| Formula | Symmetry | System | Method | Cell volume per atom [A^3/atom] | lab value |
|---|---|---|---|---|---|
| orthorhombic Nb₂PtPd₃ | Pmm2, orthorhombic | biaxially strained by -1.5% in the (100) plane | PBEsol | 15.1 | - |
| monoclinic Si₂CGe | Cm, monoclinic | biaxially strained by -0.75% in the (001) plane | PBEsol | 14.8 | - |
| rhombohedral Li₃In₂ | R3̄m, rhombohedral | biaxially strained by -0.5% in the (0001) plane | PBEsol | 18.2 | unstrained Li3In2 (R-3m): volume 19.18 Å³/atom (diffraction) |
| monoclinic Cu₃Pd₃In₂SnSb | Pm, monoclinic | biaxially strained by +1.5% in the (001) plane | PBEsol | 17.9 | - |
| orthorhombic C₁₄H₈N₂Se₃ | Pca2₁, orthorhombic | pressurized to 2 GPa | rVV10 | 10.9 | C14H8N2Se3 (Pca21) at ambient pressure: volume 12.67 Å³/atom (296 K, diffraction) |
| orthorhombic Ba₂HfZrF₁₂ | C222, orthorhombic | - | r2SCAN | 14.8 | - |
| monoclinic Zr₂PtPd | P2₁/m, monoclinic | - | r2SCAN | 19.1 | - |
| AuAl8 | I4/mmm | +1.5% biaxial strain in the (100) plane | EAM (force field) | 17.0 | - |